{"formula": "MoSeTe", "sg": "P-3m1, No. 164", "case": "2D sheet, 2-layer slab", "xc": "PBE+D3(BJ)", "cleavage energy E_cl [J m-2]": 0.65}
{"formula": "AlRu", "sg": "P4/mmm, No. 123", "case": "point defect Ga_{Al}, -2.4% biaxial strain in the (001) plane, 1/16 doping", "xc": "PBE", "remark": "doubtful: it includes the strain energy of another functional's geometry", "substitution energy [eV]": 0.77}
{"formula": "hcp Hf", "sg": "P63/mmc", "case": "(10-10) surface, 5.5 Å film", "xc": "PET-OMat-S (machine-learned potential)", "γ_surf [J m-2]": 1.98}
{"formula": "Nb2CP(11-20)", "sg": "P63/mmc, No. 194", "case": "6.5 Å thick", "xc": "r2SCAN", "mean distance to the closest neighbouring atom [angstrom]": 2.231, "distance between the top and bottom atomic planes of the slab [angstrom]": 5.451, "closest atom–atom distance [angstrom]": 2.130}
{"formula": "In2GaAsSb2", "sg": "P3m1", "xc": "HSE06", "theoretical HOMO-LUMO energy gap ΔE_HL [eV]": 0.105}
{"formula": "Al2GaSb3(11-20)", "sg": "P3m1, No. 156", "case": "8.7 Å thick", "xc": "PBEsol", "γ_surf [J m-2]": 0.60}
{"formula": "Na3SbO4", "sg": "P2/c", "xc": "LAK", "theoretical electronic band gap [eV]": 2.79}
{"formula": "Ag3NbTe2S2", "sg": "Cmm2", "xc": "HSE06@PBE", "theoretical electronic band gap [eV]": 2.00}
{"formula": "SiO2(100)", "sg": "Pna21, No. 33", "case": "5.1 Å thick", "xc": "HSE06@PBE", "EA [eV]": 2.31, "lab value": "SiO2 (amorphous): electron affinity = 0.9 eV (300 K, approximate)"}
{"formula": "PtSc2", "sg": "Pnma, No. 62", "xc": "PET-MAD-S 1.6 (machine-learned potential)", "volume per atom [Å³/atom]": 20.2, "lab value": "volume = 20.24 Å³/atom (diffraction)"}
{"formula": "rocksalt VO", "xc": "r2SCAN", "average DOS within approximately ±0.4 eV of the Fermi level [states/eV per atom]": 0.226, "largest on-site spin moment [μ_B]": 2.431}
{"formula": "Al2Ga2ScLu3O12", "sg": "R3, No. 146", "xc": "PBE", "CBM effective mass [m_0]": 0.42}
{"formula": "TiN", "xc": "optB86b-vdW", "average DOS within approximately ±0.4 eV of the Fermi level [states/eV per atom]": 0.402}
{"formula": "Cu4AgZr", "sg": "F-43m, No. 216", "case": "point defect W_{Zr}, 1 in every 4 substituted", "xc": "PBE", "remark": "doubtful: the average over energy may be far from the value at the Fermi level itself, and can even change the other way", "average DOS within approximately ±0.4 eV of the Fermi level [states/eV per atom]": 0.480}
{"formula": "CdPbSSe", "sg": "R3m, No. 160", "xc": "LDA", "hole effective mass m_h* harmonically averaged over directions [m_0]": 0.455, "G_H [GPa]": 21.95, "modulus of elasticity (Hill average) [GPa]": 59.26, "stiffness matrix element C11 [GPa]": 92.57, "stiffness matrix element C12 [GPa]": 52.25}
{"formula": "beta-TaNO(001)", "case": "10.1 Å thick", "xc": "LDA", "EA [eV]": 5.49}
{"formula": "ordered Mg0.5Zn0.5S(11-20)", "sg": "R3m, No. 160", "case": "3.9 Å thick", "xc": "optB88-vdW", "VBM depth below vacuum [eV]": 6.71}
{"formula": "InGaSbBi(11-20)", "sg": "R3m, No. 160", "case": "9.1 Å thick", "xc": "PBEsol", "theoretical minimum direct energy gap [eV]": 0.522}
{"formula": "1T-NbSe2", "sg": "P-3m1, No. 164", "case": "2D sheet, 2-layer slab", "xc": "PBE+D3(BJ)", "average DOS within approximately ±0.2 eV of the Fermi level [states/eV per atom]": 0.566}
{"formula": "perovskite ScLaO3", "xc": "PBEsol", "volume per atom [Å³/atom]": 13.1, "lab value": "volume = 13.31 Å³/atom (diffraction)"}
{"formula": "GaAlIn2Se4", "case": "2D sheet", "xc": "PBEsol+D3(BJ)", "mixing energy relative to isostructural InGaSe2 and InAlSe2 sheets [meV per atom]": -2.752}
{"formula": "CdZnIn4O8", "sg": "F-43m", "case": "neutral O vacancy (next to 1 Cd and 3 In), 28-atom cell", "xc": "PBE0@PBE", "theoretical largest energy gap near the Fermi level [eV]": 1.788, "theoretical HOMO-LUMO energy gap ΔE_HL [eV]": 1.788}
{"formula": "thortveitite-type In2Si2O7(110)", "case": "15.7 Å thick", "xc": "PET-MAD-S 1.6 (machine-learned potential)", "γ_surf [J m-2]": 1.02}
{"formula": "Pt2SSe2Te", "sg": "P3m1", "case": "As substituting for S, 1 in 4", "xc": "LDA+SOC", "remark": "doubtful: it includes the strain energy of another functional's geometry", "substitution energy [eV]": 0.20}
{"formula": "Cd3MgSSe3", "sg": "R3m, No. 160", "xc": "PBEsol", "lattice constant a [angstrom]": 4.235, "lattice constant c [angstrom]": 41.45, "ρ [g cm⁻³]": 4.879, "mean distance to the closest neighbouring atom [angstrom]": 2.571, "closest atom–atom distance [angstrom]": 2.527}
{"formula": "TiMoSe2Te2", "sg": "P3m1", "case": "neutral Te vacancy (next to 3 Ti), 24-atom cell", "xc": "LDA", "average DOS within approximately ±0.4 eV of the Fermi level [states/eV per atom]": 0.282}
{"formula": "4H-Ge", "case": "point defect As_{Ge} (site 1 of 2), 1 in every 32 substituted", "xc": "PET-OMAD-S (machine-learned potential)", "substitution energy [eV]": 0.37}
{"formula": "Pb2Pd", "sg": "I4/mcm, No. 140", "xc": "r2SCAN", "lattice constant a [angstrom]": 6.939, "lattice constant c [angstrom]": 5.907, "ρ [g cm⁻³]": 12.16, "mean distance to the closest neighbouring atom [angstrom]": 2.976, "mean Pd–neighbor distance (10 nearest neighbors) [angstrom]": 2.981, "lab value": "a = 6.849, c = 5.833 Å (CuAl2 type, X-ray diffraction)"}
{"formula": "zincblende GaN(110)", "case": "11.3 Å thick", "xc": "PBE", "EA [eV]": 4.32, "lab value": "GaN (P63mc): electron affinity = 4.1 eV"}
{"formula": "YAgF4", "sg": "R-3m", "xc": "PBE", "remark": "without LO-TO splitting", "ω_max(Γ) [cm^-1]": 416}
{"formula": "ordered Ge2.5Si0.5N4", "sg": "Pm, No. 6", "case": "neutral point defect V_{Ge} (site 3 of 5), vs. pure elements, 28 atoms/cell", "xc": "PET-OMat-S (machine-learned potential)", "E_f [eV]": 8.87}
{"formula": "Ga3InSe2S2", "sg": "P3m1, No. 156", "xc": "PBE+D3(BJ)", "theoretical largest energy gap near the Fermi level [eV]": 0.686, "theoretical HOMO-LUMO energy gap ΔE_HL [eV]": 0.686}